According to HSE06+D3, BeZn<sub>2</sub>O<sub>3</sub> in Cmc2<sub>1</sub>, orthorhombic has a highest zone-centre vibrational wavenumber from HSE06, excluding the LO shift of 762 cm-1, a relative contribution of the most intense peak to the total infrared intensity at the HSE06 level of 20 %, an IR intensity of the strongest mode (HSE06) of 761 km/mol per formula unit, a summed intensity of all IR-active modes per unit volume with the HSE06 hybrid functional of 64.47 km/mol per Å³ and a HSE06 frequency of the most intense IR mode of 729 cm-1.
At the HSE06 level, AlAgK<sub>2</sub>As<sub>2</sub> in Ibam, orthorhombic shows a highest zone-centre vibrational wavenumber from HSE06, excluding the LO shift of 346 cm-1, an IR intensity of the strongest mode (HSE06) of 551 km/mol per formula unit, a summed intensity of all IR-active modes per unit volume with the HSE06 hybrid functional of 8.36 km/mol per Å³, a relative contribution of the most intense peak to the total infrared intensity at the HSE06 level of 43 % and a HSE06 frequency of the most intense IR mode of 262 cm-1.
At the HSE06+D3 level, RnF2 in P63/mmc shows a highest zone-centre vibrational wavenumber from HSE06, excluding the LO shift of 532 cm-1, a relative contribution of the most intense peak to the total infrared intensity at the HSE06 level of 88 %, an IR intensity of the strongest mode (HSE06) of 546 km/mol per formula unit, a summed intensity of all IR-active modes per unit volume with the HSE06 hybrid functional of 7.89 km/mol per Å³ and a HSE06 frequency of the most intense IR mode of 450 cm-1.
According to HSE06, ZrBe<sub>2</sub>Ba<sub>2</sub>O<sub>6</sub> in R-3m, rhombohedral has a highest zone-centre vibrational wavenumber from HSE06, excluding the LO shift of 952 cm-1, an IR intensity of the strongest mode (HSE06) of 4645 km/mol per formula unit, a summed intensity of all IR-active modes per unit volume with the HSE06 hybrid functional of 69.36 km/mol per Å³, a relative contribution of the most intense peak to the total infrared intensity at the HSE06 level of 45 % and a HSE06 frequency of the most intense IR mode of 950 cm-1.
At the HSE06 level, FeK<sub>2</sub>GeO<sub>4</sub> in C222<sub>1</sub>, orthorhombic shows a highest zone-centre vibrational wavenumber from HSE06, excluding the LO shift of 801 cm-1, an IR intensity of the strongest mode (HSE06) of 660 km/mol per formula unit, a summed intensity of all IR-active modes per unit volume with the HSE06 hybrid functional of 31.51 km/mol per Å³, a relative contribution of the most intense peak to the total infrared intensity at the HSE06 level of 16 % and a HSE06 frequency of the most intense IR mode of 707 cm-1.
Experimentally, CuCaO2 (infinite-layer, P4/mmm) has a highest zone-centre phonon of 573 cm⁻¹ (film, 300 K, infrared reflectivity). According to HSE06, infinite-layer CuCaO<sub>2</sub> has a highest zone-centre vibrational wavenumber from HSE06, excluding the LO shift of 600 cm-1, an IR intensity of the strongest mode (HSE06) of 1061 km/mol per formula unit, a summed intensity of all IR-active modes per unit volume with the HSE06 hybrid functional of 53.05 km/mol per Å³, a relative contribution of the most intense peak to the total infrared intensity at the HSE06 level of 43 % and a HSE06 frequency of the most intense IR mode of 600 cm-1.
According to HSE06, IrBa<sub>3</sub>O<sub>6</sub> in C2/m, monoclinic has a highest zone-centre vibrational wavenumber from HSE06, excluding the LO shift of 748 cm-1, an IR intensity of the strongest mode (HSE06) of 2281 km/mol per formula unit, a summed intensity of all IR-active modes per unit volume with the HSE06 hybrid functional of 65.90 km/mol per Å³, a relative contribution of the most intense peak to the total infrared intensity at the HSE06 level of 21 % and a HSE06 frequency of the most intense IR mode of 523 cm-1.
At the HSE06+D3 level, ZnCl2 in P42/nmc shows a highest zone-centre vibrational wavenumber from HSE06, excluding the LO shift of 320 cm-1, a Raman scattering efficiency of the strongest peak above 50 cm⁻¹ (HSE06) of 164.7 10⁻⁹ per cm and steradian, an integrated intensity of the strongest Raman mode normalized to the total spectral area, calculated with HSE06 of 58 % and a sum of HSE06 scattering efficiencies of all Raman peaks above 50 cm⁻¹ excluding longitudinal optical phonons of 285.3 10⁻⁹ per cm and steradian.
At the HSE06 level, CuBiO<sub>2</sub> in R-3m, rhombohedral shows a highest zone-centre vibrational wavenumber from HSE06, excluding the LO shift of 626 cm-1.
According to HSE06, K<sub>3</sub>BSe<sub>3</sub> in P6<sub>3</sub>/m, hexagonal has a highest zone-centre vibrational wavenumber from HSE06, excluding the LO shift of 702 cm-1, an IR intensity of the strongest mode (HSE06) of 1018 km/mol per formula unit, a summed intensity of all IR-active modes per unit volume with the HSE06 hybrid functional of 6.20 km/mol per Å³, a relative contribution of the most intense peak to the total infrared intensity at the HSE06 level of 69 % and a HSE06 frequency of the most intense IR mode of 702 cm-1.
According to HSE06, VSe in P6<sub>3</sub>/mmc, hexagonal has a highest zone-centre vibrational wavenumber from HSE06, excluding the LO shift of 260 cm-1, an IR intensity of the strongest mode (HSE06) of 122 km/mol per formula unit, a summed intensity of all IR-active modes per unit volume with the HSE06 hybrid functional of 6.02 km/mol per Å³ and a relative contribution of the most intense peak to the total infrared intensity at the HSE06 level of 54 %.
According to HSE06, AgZn2AlO4 in I-42m has a highest zone-centre vibrational wavenumber from HSE06, excluding the LO shift of 728 cm-1, an IR intensity of the strongest mode (HSE06) of 1246 km/mol per formula unit, a summed intensity of all IR-active modes per unit volume with the HSE06 hybrid functional of 43.19 km/mol per Å³ and a relative contribution of the most intense peak to the total infrared intensity at the HSE06 level of 29 %.